Calculated properties

HSE06 hybrid DFT predicts that RbK2I3 [P-3m1] has a computed VBM–CBM gap of 4.88 eV. mBJ gives rhombohedral graphite (C) [R-3m, no. 166] a computed VBM–CBM gap of 0.00 eV. In experiments on C (diamond, Fd-3m), the band gap is 5.3 eV (298 K). DSH predicts that K2PdBr4 [I4/mmm, no. 139] has a computed VBM–CBM gap of 4.54 eV. Experiment gives K2PdBr4 (P4/mmm) an optical gap of 1.82 eV (single crystal, 8 K, optical absorption). vdW-DF-cx gives ZrRu2Si [Fm-3m, no. 225] a computed VBM–CBM gap of 0.26 eV. HSE06 hybrid DFT predicts that Zr8CuAgGa2 [P422, no. 89] has a computed VBM–CBM gap of 0.00 eV. optB86b-vdW+SOC predicts that HfCrPt4 [Pmmm, no. 47] (remark: not the ground state) has a computed VBM–CBM gap of 0.00 eV. HSE06 hybrid DFT gives GaIn4N5 [I-4m2, no. 119] (at the lattice parameters of ScIn4N5) a computed VBM–CBM gap of 0.62 eV. In the lab, Ga0.2In0.8N (alloy, P63mc) shows a band gap of 0.98 eV (film, 10 K, photoluminescence). HSE06 hybrid DFT predicts that CaLa2Co2 [P2/m] has a computed VBM–CBM gap of 0.00 eV.